First-principles data

| Compound | Space group | System | Method | Remark | Result | expt. |
|---|---|---|---|---|---|---|
| tetragonal Pt8Ga | #139 | - | DFT (r2SCAN) | - | shear modulus G 65 GPa; Young modulus 179 GPa | - |
| delafossite LaCuO2 | - | - | an independent-particle absorption spectrum (r2SCAN, shifted to HSE06's gap) | - | calculated optical absorption edge minus bandgap 0.12 eV; birefringence at a wavelength of 589 nm 0.154; refractive index n (λ = 589 nm) 2.12 | - |
| chalcopyrite ZnSnAs2 (213) surface | #122 | - | DFT (r2SCAN) | may be polar | surface energy 0.81 J/m^2 | - |
| hexagonal Ni2Ge (10-12) surface | #194 | NSP calculation | DFT (r2SCAN) | - | surface energy 1.57 J/m^2 | - |
| trigonal ScMg2Ge2 | #164 | - | DFT (r2SCAN) | - | shear modulus G 35 GPa; Young modulus 88 GPa | - |
| tetragonal Hf2Zn (100) surface | #139 | - | DFT (r2SCAN) | - | work function φ 3.66 eV | - |
| YSbO4 | P21/c | temperature: 300 | Boltzmann equation in the hybrid HSE06 | - | orientation-averaged phonon thermal conductivity at 300 K calculated with the HSE06 hybrid functional 6.46 W/m·K; HSE06 Boltzmann-transport lattice thermal conductivity κ_l along the poorest-conducting direction at 300 K 5.30 W/m·K; HSE06 Boltzmann-transport lattice thermal conductivity anisotropy (highest/lowest direction) at 300 K 1.53; average phonon linewidth-to-frequency ratio at 300 K from the Boltzmann transport equation with HSE06 1.50 %; κ_C/(κ_P + κ_C) at 300 K (phonon BTE, HSE06) 6.00 % | - |
| BaCr2O4 | Pmmn | - | r2SCAN+U | - | formation energy per atom -2.61 eV/atom | - |
| monoclinic LiCa3Ga3 (100) surface | #12 | - | DFT (r2SCAN) | - | surface energy 0.72 J/m^2 | - |
| trigonal Sr3MgTa2O9 | #164 | - | TASK | - | excess of the minimum direct energy gap over E_g (DFT, TASK functional) 0.24 eV | - |
| tetragonal La2Pd2O5 | #84 | temperature: 300, mass of: O, mass: 40.0 | Boltzmann equation in r2SCAN, with O's mass set to 40 | - | wave-like tunneling fraction of the lattice thermal conductivity at 300 K from the Boltzmann transport equation in r2SCAN with the mass of one element altered 4.41 %; Γ_4ph/Γ_total of heat-carrying phonons at 300 K (r2SCAN, BTE, mass of one element changed) 3.9 %; phonon mean free path at 50% cumulative lattice thermal conductivity at 300 K (BTE, r2SCAN, one element's mass changed) 44.4 nm; BTE-calculated LTC along the a axis at 300 K using r2SCAN with one element assigned a different mass 5.72 W/m·K; b-direction κ_ph at 300 K from the Peierls–Boltzmann equation at the r²SCAN level, with one element assigned a different atomic mass 5.72 W/m·K; κ_L along c at 300 K (r2SCAN BTE, mass of one atomic species changed) 7.92 W/m·K | - |
| monoclinic SiS2 | #14 | - | HSE06+D3 | - | cell volume per atom 22.4 Å³/atom | SiS2 (I-42d): volume = 21.34 Å³/atom (diffraction) |